Calculated properties

At the PBEsol level, neutral V_{Ir} in tetragonal Ca2IrCuN [P4/mmm, #123] (simulation box of 30 atoms) shows a DOS near E_F (about ±0.4 eV) of 0.385 states/eV per atom.
At the HISS level, the (100) facet of orthorhombic barium zincate (BaZnO2) [Pna21, #33] (t_film = 12.6 Å) (remark: doubtful: it includes the strain energy of another functional's geometry) shows a surface energy per unit area of 0.52 J/m^2.
According to HSE12, monoclinic Pb2SeTe [P2/m, #10] has a calculated direct band gap of 0.990 eV. Experiment gives PbSe0.5Te0.5 (alloy, Fm-3m) a band gap of 0.3 eV (300 K, optical gap).
According to HSE06, the (110) facet of tetragonal nickel monoboride (NiB) [I41/amd, #141] (t_film = 5.2 Å) (remark: doubtful: it includes the strain energy of another functional's geometry) has a surface energy per unit area of 1.81 J/m^2.
At the r2SCAN level, a neutral Pb vacancy (site 2 of 2) in Pb3SnTe4 [Cmmm] (32-atom cell) shows a calculated largest gap near E_F of 0.835 eV and a calculated gap between the highest occupied and lowest unoccupied levels of 0.000 eV.
At the PBE0 level, trigonal In3GaP2Sb2 [P3m1, #156] shows a calculated largest gap near E_F of 0.641 eV and a calculated gap between the highest occupied and lowest unoccupied levels of 0.641 eV.
At the HSEsol level, trigonal RuCoPbO6(11-20) surface [P312, #149] (t_film = 5.0 Å) (remark: doubtful: this k-mesh is coarse for a metal) shows an electron affinity χ of 5.30 eV.
At the HSE06 level, tetragonal PdNi4(110) surface [I4/m, #87] (t_film = 8.0 Å) (remark: doubtful: the run may have ended in a false, metastable or unconverged electronic or spin state) shows a work function of 4.11 eV.
According to r2SCAN, orthorhombic Sc4TaP5 [Immm, #71] has an E_f of -1.48 eV per atom.
According to PET-OMat-S (machine-learned potential), tetragonal sodium chromate (Na2CrO4) [I-42m, #121] has a cell volume per atom of 18.2 Å^3/atom. Experiment gives Na2CrO4 (Cmcm) a volume of 13.84 Å³/atom (diffraction).
According to optPBE-vdW, Hg_{Cd} in orthorhombic Li2CdGeO4 [Pmn21, #31] (substitution level 1/4) has a 50th-percentile optical transition energy of 8.059 eV.
According to MACE-MPA-0 (machine-learned potential), orthorhombic Ni4Cu2Ag [Amm2, #38] has a S-wave velocity of the polycrystalline material of 2.683 km s⁻¹ and a Debye temperature (elastic) of 387.9 K.
At the HISS+SOC level, a sheet of WMoS2Se2 [P2/m] (3 layers) shows a calculated E_gap of 1.64 eV. In the lab, WMoS2Se2 (alloy, P63/mmc) shows an optical gap of 1.74 eV (nanostructure, UV-Vis absorbance).
At the r2SCAN level, monoclinic AgAs2(001) surface [P21/c, #14] (t_film = 11.6 Å) (remark: doubtful: the gap is so narrow that the bands may be crossed or inverted) shows a calculated direct band gap of 0.383 eV.
At the HSE06 level, orthorhombic MgTi2O4 [Cmcm, #63] shows a calculated E_gap of 0.00 eV.
According to PBEsol, orthorhombic Rb2LiAs [Cmcm, #63] has a G_VRH of 7.61 GPa, a VRH Young's modulus of 19.72 GPa, a ν_VRH of 0.295, a longitudinal acoustic velocity (polycrystalline average) of 2.870 km s⁻¹ and a S-wave velocity of the polycrystalline material of 1.547 km s⁻¹.